Simulation summary

compound; space group; case; method; remark; result; experiment
WSiC2; P3m1; -; PBEsol; -; "elastic stiffness constant C13 130.5 GPa; elastic stiffness constant C33 495.8 GPa; elastic stiffness constant C44 72.40 GPa; polycrystalline Poisson's ratio ν (Hill average) 0.295; aggregate compressional wave velocity V_P 6.715 km/s; transverse acoustic velocity v_T in polycrystalline form 3.619 km/s"; -
ordered Sn0.5Ge0.25Si0.25O2; Cmm2; ε_biax = +3% in the (010) plane, all other strains zero; MACE-MPA-0 (machine-learned potential); without LO-TO splitting; highest Γ-point phonon frequency 743 cm^-1; -
SnPb9Si6; P3m1; -; PET-MAD-S 1.6 (machine-learned potential); -; E_form 0.40 eV/atom; -
CaZrNP; R3m; -; PBE; -; volume per atom 17.0 A^3/atom; -
fluorite-type CoSi2; Fm-3m; +1.6% biaxial strain in the (001) plane; vdW-DF2; -; lowest optical phonon frequency at Γ (imaginary shown as negative) 268.0 cm^-1; -
Rb2PtI6 (rubidium hexaiodoplatinate(IV)); Fm-3m; -; r2SCAN; -; volume per atom 40.9 A^3/atom; volume 39.20 Å³/atom (diffraction)
MnCoB2; I-4m2; -; PBEsol; -; "lattice parameter along the a axis 2.918 Å; c lattice constant 14.65 Å; calculated density 7.214 g cm⁻³; mean NN distance 1.945 Å"; -
Au2HgSn; P-6m2; under 2 GPa pressure; LDA; -; "lattice parameter along the a axis 4.221 Å; c lattice constant 16.55 Å; calculated density 13.91 g cm⁻³; mean NN distance 2.771 Å; minimum distance from Hg to its nearest neighbors 2.790 Å; longest center-to-vertex distance in the Hg coordination polyhedron 2.798 Å"; -